DFT results

ZrS3 (P21/m), -1% (001) biaxial strain by r2SCAN+D3(BJ) → volume 21 Å³/atom
B2NAs (P-6m2) by r2SCAN+rVV10 → volume 13 Å³/atom
ordered Ta0.5Nb0.5O2 (P21/c) by DFT-PBE → density of states within about 0.4 eV of the Fermi level 0.437 states/eV per atom
Ni4Al2BiSb (Pm), ε_[001] = -1%, uniaxial by DFT (LDA) → lattice constant a 5.257 Å, lattice constant b 3.849 Å, lattice constant c 5.699 Å, density 8.922 g/cm³, mean distance to the nearest neighbour 2.446 Å, shortest distance from Ni to its first shell of neighbours 2.375 Å
HfWC (P3m1) by DFT-PBEsol → density of states within about 0.2 eV of the Fermi level 0.357 states/eV per atom, mean Fermi velocity 2.233 10⁵ m/s, shear modulus (Hill average) 115.8 GPa, Young's modulus (Hill average) 301.1 GPa, elastic constant C11 441.8 GPa, elastic constant C12 163.2 GPa
Al2O3 (R-3), ε_[0001] = -1%, uniaxial by DFT-PBEsol → volume 9 Å³/atom [experiment: unstrained Al2O3 (R-3c): volume 8.49 Å³/atom (298 K, diffraction)]
Ba2SnTiO6 (P4/mmm), space group Pmm2 prior to optimization by DFT-PBE → formation energy -2.6 eV/atom
BiSbTe3, sheet by DFT-PBE → electron affinity 4.5 eV